Simulation summary

[PBEsol] tetragonal HfZrN₂ (space group P4/mmm): lattice constant a = 3.198 angstrom, lattice constant c = 4.523 angstrom
[PBEsol] monoclinic SnSi₇C₈ (space group Pm): lattice constant a = 5.447 angstrom, b-axis length = 3.141 angstrom, lattice constant c = 10.30 angstrom
[PBEsol] B2 CoFe (space group Pm-3m): lattice constant a = 2.798 angstrom, crystal density = 8.700 g/cm^3, mean NN distance = 2.423 angstrom, minimum nearest-neighbour distance = 2.423 angstrom [measured: a = 2.855 Å (CsCl type (B2)), density 8.2 g/cm³ (wairauite)]
[PBE] orthorhombic Au₄In₇Bi (space group Amm2), Sn(In) (site 5 of 5), Sn doping level: 7.14%: lattice constant a = 4.756 angstrom, b-axis length = 9.581 angstrom, lattice constant c = 13.44 angstrom, average distance from the dopant site to its 4 nearest neighbors = 2.914 angstrom, ΔV_atom/V_atom = 0.433 %
[PBEsol] trigonal CdHgSe₂ (space group P3m1): lattice constant a = 4.329 angstrom, lattice constant c = 7.062 angstrom
[PBE] trigonal In₂GaAlN₄ (space group P3m1): lattice constant a = 3.364 angstrom, lattice constant c = 11.05 angstrom, crystal density = 5.865 g/cm^3, mean NN distance = 1.992 angstrom, minimum nearest-neighbour distance = 1.879 angstrom
[PBE] cubic Mo₆AlSi (space group Pm-3): lattice constant a = 4.938 angstrom
[PBE] GeSi2N4 (space group I-42d): lattice constant a = 6.587 angstrom, lattice constant c = 6.684 angstrom, crystal density = 4.233 g/cm^3, mean NN distance = 1.769 angstrom, mean nearest-neighbour (NN) distance of germanium for a coordination number of 4 = 1.867 angstrom
[PBE] tetragonal LaAgOS (space group P4/nmm): lattice constant a = 4.090 angstrom, lattice constant c = 9.102 angstrom, crystal density = 6.432 g/cm^3, mean NN distance = 2.539 angstrom, minimum nearest-neighbour distance = 2.386 angstrom [measured: a = 4.05, c = 9.039 Å (diffraction), density 6.3 g/cm³ (directly measured, not from X-ray cell, measured density)]
[PBE] rock-salt ZrC (space group Fm-3m): lattice constant a = 4.711 angstrom, crystal density = 6.560 g/cm^3, mean NN distance = 2.355 angstrom, minimum nearest-neighbour distance = 2.355 angstrom [measured: a = 4.689 Å (NaCl type), density 6.66 g/cm³ (face-centred cubic, ceramic)]
[PBE] monoclinic HfSn₃O₈ (space group P2/m): lattice constant a = 4.846 angstrom, b-axis length = 3.233 angstrom, lattice constant c = 9.689 angstrom
[PBE] hexagonal W₂AlN (space group P6₃/mmc): lattice constant a = 2.836 angstrom, lattice constant c = 14.89 angstrom, crystal density = 13.09 g/cm^3, mean NN distance = 2.341 angstrom, minimum nearest-neighbour distance = 2.189 angstrom
[PBEsol] trigonal SnSi₅ (space group P-3m1): lattice constant a = 3.945 angstrom, lattice constant c = 19.67 angstrom
[r2SCAN+D3(BJ)] monoclinic ZrSSe (space group C2/m): lattice constant a = 13.60 angstrom, b-axis length = 3.730 angstrom, lattice constant c = 6.449 angstrom, crystal density = 4.627 g/cm^3, mean NN distance = 2.596 angstrom, β angle of the conventional unit cell = 117.4 deg
[PBEsol] PtAl2, (110) film, about 8 Å thick: lattice constant a = 4.166 angstrom, b-axis length = 5.892 angstrom, mean NN distance = 2.499 angstrom, vertical distance between the top and bottom atoms = 6.079 angstrom
[PBE] Hf3ZrO8 (space group Pmm2), Nb substituting for Hf (site 2 of 2), 1 in 6: lattice constant a = 3.596 angstrom, b-axis length = 7.196 angstrom, lattice constant c = 5.234 angstrom, average distance from the dopant site to its 4 nearest neighbors = 2.007 angstrom, ΔV_atom/V_atom = -0.170 %
[PBE+D3(BJ)] monoclinic NbMo₂S₆ (space group Cm): lattice constant a = 5.559 angstrom, b-axis length = 9.631 angstrom, lattice constant c = 6.119 angstrom, crystal density = 5.074 g/cm^3, mean NN distance = 2.407 angstrom, mean nearest-neighbour (NN) distance of niobium for a coordination number of 6 = 2.443 angstrom
[PBEsol] orthorhombic TaWMo (space group Fmm2): lattice constant a = 3.174 angstrom, b-axis length = 4.531 angstrom, lattice constant c = 13.41 angstrom, crystal density = 15.87 g/cm^3, mean NN distance = 2.711 angstrom, minimum nearest-neighbour distance = 2.687 angstrom
[PBE] orthorhombic Ni₂SiGe (space group Pmc2₁): lattice constant a = 3.450 angstrom, b-axis length = 5.733 angstrom, lattice constant c = 5.251 angstrom, crystal density = 6.974 g/cm^3, mean NN distance = 2.318 angstrom, minimum nearest-neighbour distance = 2.290 angstrom
[r²SCAN] ScSi2TaO8 (space group I-4m2): lattice constant a = 6.493 angstrom, lattice constant c = 5.919 angstrom
[PBE] layered LiNbO₂, Zr(Nb), doped at 1 in 8, biaxially strained by +1% in the (0001) plane: lattice constant a = 2.948 angstrom, lattice constant c = 10.49 angstrom, average distance from the dopant site to its 6 nearest neighbors = 2.186 angstrom, ΔV_atom/V_atom = 0.049 %
[PBE] rhombohedral GaAlP₂ (space group R3m), Ge(Al), Ge doping level: 14.3%: lattice constant a = 3.903 angstrom, lattice constant c = 19.06 angstrom, average distance from the dopant site to its 4 nearest neighbors = 2.428 angstrom, ΔV_atom/V_atom = 0.398 %
[r²SCAN] monoclinic ZrTi₂N₃ (space group C2/m): lattice constant a = 13.51 angstrom, b-axis length = 3.090 angstrom, lattice constant c = 6.180 angstrom, crystal density = 6.061 g/cm^3, mean NN distance = 2.132 angstrom, β angle of the conventional unit cell = 103.4 deg
[PBE] orthorhombic TiTaAl₄ (space group Amm2): lattice constant a = 3.784 angstrom, b-axis length = 3.937 angstrom, lattice constant c = 13.15 angstrom, crystal density = 5.707 g/cm^3, mean NN distance = 2.732 angstrom, minimum nearest-neighbour distance = 2.731 angstrom
[PBE] trigonal HfNbAlC (space group P-3m1): lattice constant a = 3.200 angstrom, lattice constant c = 14.15 angstrom, crystal density = 8.215 g/cm^3, mean NN distance = 2.393 angstrom, minimum nearest-neighbour distance = 2.203 angstrom
[PBE] SiC (space group Imm2), under +2.25% of biaxial strain in the (110) plane: lattice constant a = 3.078 angstrom, b-axis length = 3.166 angstrom, lattice constant c = 4.478 angstrom
[PBE] trigonal Ga₃P₂Sb (space group P3m1), S(P) (site 4 of 4), 1 out of 12: lattice constant a = 4.073 angstrom, lattice constant c = 19.99 angstrom, average distance from the dopant site to its 4 nearest neighbors = 2.547 angstrom, ΔV_atom/V_atom = 0.736 %
[PBE] cubic SrPtSi (space group P2₁3), Ca(Sr), Ca doping level: 12.5%: lattice constant a = 6.537 angstrom, average distance from the dopant site to its 20 nearest neighbors = 3.652 angstrom, ΔV_atom/V_atom = -0.862 %
[PBE+D3(BJ)] trigonal InGa₃TeSe₃ (space group P3m1), Al(Ga) (next to 1 Ga and 3 Se), 1 out of 12: lattice constant a = 3.917 angstrom, lattice constant c = 16.23 angstrom, average distance from the dopant site to its 4 nearest neighbors = 2.474 angstrom, ΔV_atom/V_atom = -0.050 %
[PBE] rhombohedral CdZn₄S₄Se (space group R3m): lattice constant a = 3.936 angstrom, lattice constant c = 49.01 angstrom, crystal density = 4.404 g/cm^3, mean NN distance = 2.395 angstrom, minimum nearest-neighbour distance = 2.357 angstrom
[PBEsol] monoclinic FeCo₂Ni₅ (space group Pm): lattice constant a = 4.914 angstrom, b-axis length = 2.444 angstrom, lattice constant c = 6.969 angstrom, crystal density = 9.268 g/cm^3, mean NN distance = 2.440 angstrom, β angle of the conventional unit cell = 90.03 deg
[rev-vdW-DF2] MoWTe2Se2 (space group P3m1), As substituting for Se (next to 3 W), 25% As: lattice constant a = 3.419 angstrom, lattice constant c = 13.39 angstrom, average distance from the dopant site to its 3 nearest neighbors = 2.557 angstrom, ΔV_atom/V_atom = -1.033 %